GGA-PBEsol gives CdInAlO4 (R3m) (-0.5% uniaxial strain along [0001]) a calculated band gap of 1.06 eV.
r2SCAN meta-GGA predicts that cubic Al6Mg4O12S (I-43m) (on the lattice of Cd4Al6O12S) has an electron effective mass of 0.39 m_e.
WC gives tetragonal Al2YLuO6 (P4/mmm) (at 8 GPa) a calculated smallest direct gap of 3.605 eV.
GGA-PBE predicts that trigonal PtPdTe2 (P-3m1) (at 1 GPa) has a calculated band gap of 0.00 eV.
GGA-PBE predicts that orthorhombic ordered Cd0.5Mg0.25Zn0.25Te (Fmm2) has an energy relative to the I-4 order of 0.998 meV/atom.
HSE06@PBE gives rhombohedral Nb2Li16N8O (R-3) a calculated band gap of 4.58 eV.
GGA-PBEsol predicts that hexagonal TiAs (P63/mmc) has a volume of 16.8 Å³/atom.
DFT-LDA gives cubic MgLi6Cl8 (Fm-3m) a lattice constant a of 9.966 Å, a density of 2.345 g/cm³ and a mean distance to the nearest neighbour of 2.472 Å.
SevenNet-l3i5+D3(BJ) (machine-learned potential) predicts that trigonal ordered In0.25Ga0.75Se0.75S0.25 (P3m1) (+1.2% biaxial strain in the (0001) plane) has a volume of 25.4 Å³/atom.
DFT-LDA gives Ge4SSeTe2 (Cm) an electron effective mass of 0.25 m_e.
HSE06@PBE gives rhombohedral ordered Sn0.5Ge2.5N4 (R-3m) a calculated smallest direct gap of 2.548 eV.
GFN1-xTB (tight binding) gives tetragonal ordered InP0.8Sb0.2 (I-4) a shear modulus (Hill average) of 20.35 GPa, a Young's modulus (Hill average) of 55.15 GPa, an elastic constant C11 of 85.49 GPa, an elastic constant C12 of 49.30 GPa, an elastic constant C13 of 54.22 GPa and an elastic constant C33 of 82.88 GPa.
r2SCAN meta-GGA predicts that orthorhombic Pb2Si (Imm2) (+1.5% uniaxial strain along [100]) has a calculated band gap of 0.00 eV.
GGA-PBEsol gives monoclinic GeSi2N4 (P21/m) (remark: doubtful) an electron effective mass of 0.43 m_e.
HSE06@PBE gives spinel ZnGa2O4 (Fd-3m) (+2% uniaxial strain along [111]) a calculated band gap of 4.16 eV.
GGA-PBEsol gives monoclinic ordered PbS0.75Te0.25 (Cm) a volume of 33.3 Å³/atom.
MACE-MPA-0 (machine-learned potential) gives trigonal ordered Sn0.375Ge0.625 (P3m1) a volume of 27.7 Å³/atom.
MEAM (force field) predicts that 10H-SiC (P3m1) has a volume of 10.4 Å³/atom. In the lab, it shows a volume of 10.34 Å³/atom (diffraction).
HSE06@PBE predicts that rhombohedral In2O3 (+3% shear strain between [1-100] and [0001]) has a calculated smallest direct gap of 2.668 eV. As measured, unstrained In2O3 (cubic, Ia-3) has a band gap of 2.8 eV.
GGA-PBEsol gives cubic ordered Mg0.5Cd0.5In2O4 (F-43m) an electron effective mass of 0.20 m_e.
rev-vdW-DF2 gives orthorhombic GeO (Pnma) a density of 4.567 g/cm³, a mean distance to the nearest neighbour of 1.940 Å, a lattice constant a of 9.096 Å, a lattice constant b of 3.031 Å, a lattice constant c of 4.675 Å and a mean distance from the O site to its 3 nearest neighbours of 1.960 Å.
MACE-MPA-0 (machine-learned potential) predicts that tetragonal ZrO2 (P42/nmc) (-1.2% biaxial strain in the (110) plane) has an energy relative to the unstrained cell of 4.207 meV/atom and a mean in-plane stress, positive in tension of -4.939 GPa.
DFT-LDA predicts that orthorhombic ordered Sn0.5Si0.5O2 (Cmmm) (+1.6% biaxial strain in the (001) plane) has an energy relative to the unstrained cell of 6.469 meV/atom and a mean in-plane stress, positive in tension of 6.380 GPa.
PBE+D3(BJ) predicts that a sheet of Sb2S3 has an ionization potential of 5.95 eV.